DFT results

HSE06 gives trigonal silver telluride (Ag3Te2) in P-3m1 (remark: without LO-TO splitting) an ω_max(Γ) of 122 cm⁻¹.

r2SCAN+D3(BJ) predicts that monoclinic AgNaGe2H6 in Pm has a calculated smallest valence-to-conduction band gap at the same k-point of 2.363 eV.

MACE-MPA-0+D3(BJ) (machine-learned potential) gives SrGa4O7 in C2/c (+0.8% uniaxial strain along [001]) a mean atomic volume of 14.6 Å³ per atom. Experiment gives unstrained SrGa4O7 (C2/c) a volume of 14.11 Å³/atom (diffraction).

PBEsol predicts that hexagonal intermetallic Ru7Ir in P-6m2 has a bulk modulus of 354 GPa.

r2SCAN predicts that tetragonal Al4P3As in P-4m2 (+1.6% uniaxial strain along [100]) (remark: without LO-TO splitting) has an ω_max(Γ) of 463 cm⁻¹.

PET-OMat-S (machine-learned potential) predicts that tetragonal barium tin germanide (BaSn2Ge2) in I4/mmm has an E_form of -0.30 eV/atom.

optB86b-vdW gives monoclinic Rb2H2Te in C2/c (+1.6% biaxial strain in the (100) plane) a calculated smallest valence-to-conduction band gap at the same k-point of 3.047 eV.

PET-OMat-S (machine-learned potential) predicts that tetragonal intermetallic Hf2Zr3Cu in P4/mmm has a single-crystal elastic constant C44 of 56.31 GPa, a ν_H of 0.309, a polycrystalline longitudinal elastic wave velocity v_l of 4.032 km s⁻¹, a v_t (polycrystal) of 2.120 km s⁻¹ and a θ_D from the mean sound velocity of 255.8 K.

PET-OMat-S (machine-learned potential) gives rhombohedral lead magnesium platinum telluride (Pb3MgPtTe5) in R3m a single-crystal elastic constant C44 of 23.42 GPa, a ν_H of 0.355, a polycrystalline longitudinal elastic wave velocity v_l of 2.844 km s⁻¹, a v_t (polycrystal) of 1.347 km s⁻¹ and a θ_D from the mean sound velocity of 144.9 K.

revM06 predicts that CaZrHf2O7 in C2 has a calculated bandgap energy of 7.73 eV.

r2SCAN+D3(BJ) gives cubic cesium telluride (Cs2Te) in Fm-3m an E_form of -1.24 eV/atom. In experiments on Cs2Te (Pnma), the formation enthalpy is -363 kJ/mol (at 298.15 K, by solution calorimetry).

HSE06 predicts that Pd4ZnCuAl2 in Cmmm has a bulk modulus of 161 GPa.

GLLB-SC gives rhombohedral cesium iridium sulfide (CsIrS2) in R3m a calculated smallest valence-to-conduction band gap at the same k-point of 2.438 eV.

r2SCAN gives tetragonal PbSiGe6 in I-4 (+3% biaxial strain in the (001) plane) a D(E) averaged from about 0.2 eV below to about 0.2 eV above E_F of 0.021 states/eV per atom, an energy difference ΔE with respect to the unstrained lattice of 15.24 meV per atom and a half-trace of the in-plane stress tensor (compression negative) of 3.173 GPa.

PBEsol predicts that cubic lanthanum silver silicide (La2AgSi) in Fm-3m has a single-crystal elastic constant C44 of 27.57 GPa, a ν_H of 0.359, a polycrystalline longitudinal elastic wave velocity v_l of 3.675 km s⁻¹, a v_t (polycrystal) of 1.722 km s⁻¹ and a θ_D from the mean sound velocity of 196.5 K.

PET-OMat-S (machine-learned potential) gives rhombohedral intermetallic BaPdInSn in R3m a lowest Γ-point phonon frequency excluding acoustic modes (imaginary reported as negative) of 69.04 cm⁻¹.

r2SCAN gives Hf2CuGe in P4/mmm (remark: without LO-TO splitting) an ω_max(Γ) of 212 cm⁻¹.

PBEsol predicts that YScS2 in P4/mmm has a ρ of 4.351 g/cm³, a mean nearest-neighbor separation of 2.663 angstrom, an average distance from Y to its 6 nearest neighbors of 2.663 angstrom and an average distance from Sc to its 6 nearest neighbors of 2.663 angstrom.

r2SCAN gives trigonal InGaAsSb in P3m1 an a-axis length of 4.328 angstrom, a c of 21.26 angstrom, a ρ of 5.508 g/cm³, a mean nearest-neighbor separation of 2.603 angstrom, a minimum first-shell distance around As of 2.458 angstrom and a maximum first-shell bond length around arsenic of 2.649 angstrom.

HSE06 gives Cd2I3Cl3 in C2 (+3% biaxial strain in the (001) plane, other dimensions held) a calculated bandgap energy of 3.40 eV.

r2SCAN gives orthorhombic tin germanide (Sn3Ge2) in Imm2 (at 2 GPa) a D(E) averaged from about 0.2 eV below to about 0.2 eV above E_F of 0.055 states/eV per atom.

r2SCAN predicts that RuPd in R-3m (remark: doubtful: two programs disagree under PBEsol) has a ρ of 12.19 g/cm³.

rVV10 predicts that tetragonal intermetallic Ta2Co in I4/mcm has a D(E) averaged from about 0.4 eV below to about 0.4 eV above E_F of 0.970 states/eV per atom.

PET-OMat-S (machine-learned potential) predicts that tetragonal intermetallic V3Mn in P4/mmm has a single-crystal elastic constant C44 of 53.50 GPa, a ν_H of 0.358, a polycrystalline longitudinal elastic wave velocity v_l of 6.447 km s⁻¹, a v_t (polycrystal) of 3.032 km s⁻¹ and a θ_D from the mean sound velocity of 436.5 K.

PET-OMat-S (machine-learned potential) gives orthorhombic Al3GaSb2Bi2 in Fmm2 (-3% uniaxial strain along [010]) a lowest Γ-point phonon frequency excluding acoustic modes (imaginary reported as negative) of 48.63 cm⁻¹.

PBEsol gives trigonal Sn3SeTe2 in P-3m1 a VRH shear modulus G of 31.28 GPa, an E_VRH of 77.71 GPa, a single-crystal elastic constant C11 of 90.75 GPa, a single-crystal elastic constant C12 of 23.42 GPa, a single-crystal elastic constant C13 of 37.96 GPa and a single-crystal elastic constant C33 of 72.15 GPa.

MACE-MPA-0 (machine-learned potential) predicts that YRhPtPd in Pmmm has a lowest Γ-point phonon frequency excluding acoustic modes (imaginary reported as negative) of 88.92 cm⁻¹.

MACE-MPA-0+D3(BJ) (machine-learned potential) predicts that tetragonal sodium barium tin oxide (Na2BaSnO4) in I-42m has an E_form of -2.10 eV/atom.

r2SCAN predicts that tetragonal zinc aluminum selenide (ZnAl2Se4) in I-42m (-1% biaxial strain in the (110) plane) has a lowest Γ-point phonon frequency excluding acoustic modes (imaginary reported as negative) of 91.85 cm⁻¹.

WC gives tetragonal indium aluminum nitride (InAl2N3) in I-4m2 a calculated bandgap energy of 1.65 eV.

PBEsol gives tetragonal intermetallic Ti5WAu2 in P-4m2 a mean atomic volume of 15.9 Å³ per atom.

r2SCAN gives orthorhombic intermetallic Nb3WMo6 in Amm2 (remark: doubtful) an E_mix (ref. W2Mo3 and Nb2Mo3, both I4/mmm) of -13.57 meV per atom.